DFT results

compound & symmetry & functional & remark & result & observed \\
\hline
rhombohedral cesium trichlorogermanate & R3m & PBEsol & - & net magnetic moment μ 0.0 μB/atom & - \\
Zr6PtCd & Pm-3 & r²SCAN & - & ΔH_f -0.3 eV/atom & - \\
SrAuSi & P-6m2 & r²SCAN & - & net magnetic moment μ 0.0 μB/atom & - \\
LaAl3Br12 & P3121 & r2SCAN+rVV10 & - & density ρ 3.45 g/cm3; ΔE vs. competing phases 10 meV atom⁻¹; energy of cohesion 3.56 eV/atom & - \\
barium metatantalate & P4/mmm & r2SCAN, of the electrons alone, at long wavelengths & - & index of refraction (n) 2.218; optical anisotropy Δn 0.030 & - \\
ScTiRh5P2 & P4/mmm & r²SCAN & - & ΔH_f -1.0 eV/atom & - \\
V2O5 & Pmmn & PBE0 & - & ΔH_f -2.4 eV/atom & formation enthalpy -1551 kJ/mol (powder, 298 K, standard enthalpy quoted from the CRC Handbook) \\
Cs2Ti3O7 & P-421m & HSE06 & - & calculated smallest valence-to-conduction band separation at the same k-point 5.62 eV & - \\
Pb2WO5 & C2/c & r²SCAN & - & ΔH_f -1.8 eV/atom & - \\
SrGa & Pm-3m & r²SCAN & only rough, in a semimetal & principal plasma energy ratio ħω_p,mid/ħω_p,max 1 & - \\
ZrGeSi & Cmcm & r²SCAN & - & density ρ 6.06 g/cm3; ΔE vs. competing phases 9 meV atom⁻¹; DOS at E_F 0.20 per eV per atom & - \\
Na2TiSe3 & C2/m & HSE06 & - & calculated band gap E_g 1.5 eV & - \\